First-principles data

| compound | symmetry | case | theory | remark | result | experiment |
|---|---|---|---|---|---|---|
| Pt2PdMn3 | P3m1, #156 | FM state | vdW-DF-C09 | - | density of states within about 0.4 eV of the Fermi level 1.251 states/eV per atom; spin polarisation near the Fermi level 21.68 %; largest spin moment on one atom 3.593 μB | - |
| Sr4P2ClI | R-3m | - | HSE06 | - | theoretical band gap 2.30 eV | - |
| CoPt2Zn | P4mm, #99 | - | LDA | - | orbital moment of the most magnetic element 0.042 μB | - |
| InGa4AlP6 | Pmm2, #25 | - | r2SCAN | - | energy of formation -0.52 eV per atom | - |
| Ca3MgMo4O16 | C2, #5 | - | r2SCAN | doubtful | hole mass (harmonic mean over directions) 3.664 m_e | - |
| Pb2Si11C | Imm2 | - | LDA | - | density of states within about 0.4 eV of the Fermi level 0.193 states/eV per atom | - |
| LaYO3 (lanthanum yttrium oxide) | Imma, #74 | +2% (100) biaxial strain | HSE06 | - | lattice constant a 5.901 Å; lattice constant b 8.849 Å; lattice constant c 6.025 Å; density 5.824 g/cm³; mean distance to the nearest neighbour 2.282 Å; shortest distance from La to its first shell of neighbours 2.358 Å | - |
| V2Fe2Co3 | R3m, #160 | - | SevenNet-0 (machine-learned potential) | - | energy of formation -0.03 eV per atom | - |
| PdNi3GeSi3 | R3, #146 | +2% axial strain in the [11-20] direction | N12 | - | theoretical band gap 0.00 eV | - |
| MgSn2ZnO4 | Pmm2, #25 | - | rev-vdW-DF2 | - | energy of formation -1.59 eV per atom | - |
| Tl2NaLaF6 | I4/m, #87 | - | TASK | doubtful | hole mass (harmonic mean over directions) 1.776 m_e | - |
| SnGe9Si2 | P-4m2 | - | r2SCAN | - | lattice constant a 4.033 Å; lattice constant c 17.14 Å; density 4.935 g/cm³; mean distance to the nearest neighbour 2.457 Å | - |
| MoSi2-type Ti2Pd | I4/mmm, #139 | +0.5% axial strain in the [001] direction | r2SCAN | - | volume 16.0 Å³ per atom | unstrained Ti2Pd (I4/mmm): volume 16.00 Å³/atom (diffraction) |
| TiNi2Pd | P4/mmm | - | PBEsol | without LO-TO splitting | top optical phonon 257 cm⁻¹ | - |
| TaPt3Se8 | C2/m | -0.8% uniaxial strain along [001] | LDA | - | density of states within about 0.4 eV of the Fermi level 0.303 states/eV per atom | - |
| SrGeF | R-3m, #166 | - | PBEsol | - | energy of formation -2.20 eV per atom | - |
| AuBiS | P1, #1 | in the unit cell of CuBiS | TM | - | theoretical band gap 0.00 eV | - |
| C6H16ClN | P31c, #159 | external pressure of 1.5 GPa | r2SCAN+D3(BJ) | - | volume 7.6 Å³ per atom | C6H16ClN (P31c) at ambient pressure: volume 8.60 Å³/atom (120 K, diffraction) |
| Co4Zn | I4/m | spins parallel | PBEsol | - | lattice constant a 5.540 Å; lattice constant c 3.518 Å; density 9.261 g/cm³; mean distance to the nearest neighbour 2.428 Å | - |
| GaBN2 | P-6m2, #187 | - | HSE06+D3 | - | theoretical smallest direct gap 3.076 eV | - |
| Cs2Li2NiPdSe4 | Pmm2, #25 | - | r2SCAN | - | mean electron mass 0.70 electron masses | - |
| C6FI2N3O6 | C2, #5 | external pressure of 0.5 GPa | HISS | - | theoretical smallest direct gap 3.445 eV | - |
| CoMoAs2 | P6_3/mmc, #194 | - | PBEsol | - | bulk modulus 194 GPa | - |
| Hg3Zn3S2Se4 | P3m1, #156 | - | r2SCAN | - | volume 25.0 Å³ per atom | - |